Sr2TlGa3P4 (Cm) was studied in r²SCAN, where its average distance from Ga to its 4 nearest neighbors equals 2.480 Å and its average distance from Tl to its 4 nearest neighbors equals 2.655 Å.
ordered LaIn0.5Ga1.5Al2 (Amm2) was studied in GGA-PBEsol, where its volume equals 21 Å^3/atom.
Within MACE-MPA-0 (machine-learned potential), TiWRhGa (Imm2) is found to have a volume of 15 Å^3/atom.
Within PET-OMAD-S (machine-learned potential), MgY3N (Pm-3m) (+3% biaxial strain in the (001) plane, other dimensions held) is found to have an elastic strain energy of 20.07 meV per atom and an average in-plane normal stress (+ tensile, − compressive) of 4.508 GPa.
K2HgSe (Fm-3m) was studied in evGW0@r2SCAN, where its calculated bandgap energy equals 2.9 eV.
Within AM05, C49-TiSi2 (-1% biaxial strain in the (100) plane) is found to have a D(E) averaged from about 0.2 eV below to about 0.2 eV above EF of 0.260 states/eV per atom, an elastic strain energy of 2.418 meV per atom and an average in-plane normal stress (+ tensile, − compressive) of -2.814 GPa.
Within GGA-PBEsol, zircon-type ZrSiO4 (+1% biaxial strain in the (110) plane) (remark: without LO-TO splitting) is found to have an ω_max(Γ) of 985 cm^-1. In the lab, unstrained ZrSiO4 (zircon, tetragonal, I41/amd) shows a highest zone-centre phonon of 1008 cm⁻¹ (Raman spectroscopy).
Within r²SCAN, CaZn3O4 (P-43m) (remark: without LO-TO splitting) is found to have an ω_max(Γ) of 522 cm^-1.
gamma′-Co4N (-3% biaxial strain in the (111) plane) was studied in TASK, where its total magnetic moment per atom equals 1.4 μ_B/atom.
Within LAK, BaAlGaTe4 (P-42m) (remark: doubtful: it includes the strain energy of another functional's geometry) is found to have an E_form of -0.9 eV atom⁻¹.
Within GGA-PBEsol, Y2RuPdZn (Imm2) is found to have a volume of 20 Å^3/atom.
Within r²SCAN, ZrCoNiZn (F-43m) (+1% uniaxial strain along [111], other dimensions held) (remark: without LO-TO splitting) is found to have an ω_max(Γ) of 232 cm^-1.
Within SCAN+rVV10, TaO2H (R3m) is found to have an E_form of -1.8 eV atom⁻¹.
Within r2SCAN+D3(BJ), Ba4RhAsBrCl (P2/m) is found to have an E_form of -1.6 eV atom⁻¹.
TlMnF6 (R-3) was studied in PBEsol+DMFT, where its largest local d moment surviving at long times in the paramagnet equals 3.871 Bohr magnetons and its instantaneous d-shell moment (maximum over sites) equals 3.923 Bohr magnetons.
SnCSi (Imm2) (+1.2% biaxial strain in the (001) plane) was studied in LDA, where its calculated bandgap energy equals 0.0 eV.
Within r²SCAN, SrPd5 (P6/mmm) is found to have a D(E) averaged from about 0.4 eV below to about 0.4 eV above EF of 0.809 states/eV per atom and a highest phonon frequency at q = 0 for the cell used in the calculation of 244.4 cm^-1.
AuCoPd2As2 (P-4m2) was studied in PBEsol+SOC, where its D(E) averaged from about 0.2 eV below to about 0.2 eV above EF equals 0.639 states/eV per atom, its highest spin moment of any atom equals 1.224 Bohr magnetons and its magnitude of the largest atomic orbital magnetic moment equals 0.042 Bohr magnetons.
Within HSE, MoSiSb (I4mm) is found to have a calculated bandgap energy of 0.0 eV.
InGaAl4Sb6 (P3m1) was studied in GGA-PBEsol (remark: doubtful: the gap is so narrow that the bands may be crossed or inverted), where its calculated minimum direct band gap equals 0.133 eV.
Within MS1, MgCN2 (R-3m) (-2% uniaxial strain along [11-20]) is found to have a volume of 11 Å^3/atom.
MgTaNi2 (Fm-3m) (on the lattice of MgTaRu2) was studied in GGA-PBEsol, where its total magnetic moment per atom equals 0.0 μ_B/atom.
Ta2NbC2Si (I4mm) was studied in GGA-PBEsol, where its second-order elastic constant C33 equals 324.1 GPa, its second-order elastic constant C44 equals 63.90 GPa, its ħω_p (directional average) equals 2.865 eV, its free-carrier plasma energy in the ab plane equals 3.482 eV, its Drude plasma energy ħω_p along the c axis equals 0.603 eV and its direction-averaged resistivity scaling figure of merit (ρ0λ) equals 29.00 10⁻¹⁶ Ω m².
Within r²SCAN, ZnSc2Au (Fm-3m) is found to have a D(E) averaged from about 0.2 eV below to about 0.2 eV above EF of 0.580 states/eV per atom, a ⟨vF⟩ of 4.827 10⁵ m/s, a ħω_p (directional average) of 4.908 eV and a direction-averaged resistivity scaling figure of merit (ρ0λ) of 11.17 10⁻¹⁶ Ω m².